Simulation summary

O8RbScW2 (P-3m1) by r²SCAN shifted to the HSE06 gap → ordinary refractive index at 589 nm 1.78, refractive index nc at 589 nm 1.82
Cs2NaRuCl6 (P-3m1) by r²SCAN+rVV10 shifted to the HSE06 gap → ordinary refractive index at 589 nm 1.96, refractive index nc at 589 nm 1.82
Br8Pb2SnSr (P2/m) by r²SCAN shifted to the HSE06 gap+SOC → refractive index at 589 nm for light polarized along b 2.30, refractive index (589 nm, 19° from c) 2.31, 589 nm refractive index along an indicatrix axis inclined at 19° to a 2.32
Na3Mn2PaTe6 (C2/m) by r²SCAN+rVV10 shifted to the HSE06 gap → refractive index at 589 nm normal to the ab plane 3.05, refractive index at 589 nm for light polarized along b 4.25, a-axis refractive index at 589 nm 4.58
CrCsLiO4 (P21/c) by r²SCAN shifted to the HSE06 gap → index of refraction at 589 nm approximately perpendicular to the bc-plane 1.88, refractive index (589 nm, 4° from c) 1.89, refractive index at 589 nm for light polarized along b 1.90
AlInP2 (I-42d) by r²SCAN shifted to the HSE06 gap → ordinary refractive index at 589 nm 3.13, refractive index nc at 589 nm 3.08; vs expt.: AlInP2 (alloy, F-43m): refractive index 2.9251 (film, at 1735.21 nm, spectroscopic ellipsometry at 1.735 µm)
Cs2NbBr2Cl4 (I4/mmm) by r²SCAN+rVV10 shifted to the HSE06 gap → ordinary refractive index at 589 nm 1.78, refractive index nc at 589 nm 1.70
Tl2PuO2F4 (C2/m) by r²SCAN shifted to the HSE06 gap → refractive index (589 nm, 36° from c) 1.83, refractive index at 589 nm for light polarized along b 1.84, 589 nm refractive index along an indicatrix axis inclined at 36° to a 2.03